DFT results

Measurements on LaAl2Ge2 (P-3m1) find a volume of 22.43 Å³/atom (diffraction). According to PBE, LaAl2Ge2 [P-3m1] has an atomic volume of 22.9 A^3/atom.

At the PBE+D3(BJ) level, As2Sb2SeS2Te3 [P-1] shows a formation enthalpy of -0.13 eV/atom.

At the PBEsol level, the B1 NaH(001) surface (12.0 Å film) shows a surface energy γ of 0.23 J m-2.

At the r²SCAN level, TaW2N3 [R32] (remark: doubtful: it includes the strain energy of another functional's geometry) shows a formation enthalpy of -0.58 eV/atom.

According to PBEsol, ordered Sr0.5Ca0.5F2 [P4/mmm] has an a-axis lattice constant of 3.950 Å, a lattice constant c of 5.624 Å, a calculated density of 3.855 g/cc, a mean nearest-neighbor separation of 2.399 Å and a shortest interatomic distance of 2.385 Å.

At the PBE level, the B2 CoFe(110) surface [Pm-3m] (10.0 Å film) shows a surface energy γ of 2.29 J m-2.

According to PBE, a neutral Se-on-Sn antisite in SnPt2Se6 [P-3m1] (36-atom cell) has an electronic density of states near the Fermi level (within about 0.4 eV) of 0.193 states/eV per atom.

At the PBEsol level, a film with its surfaces parallel to the (10-10) planes of PtTe2 (about 10 Å thick, with S for the outermost Te) shows a work function of 5.73 eV.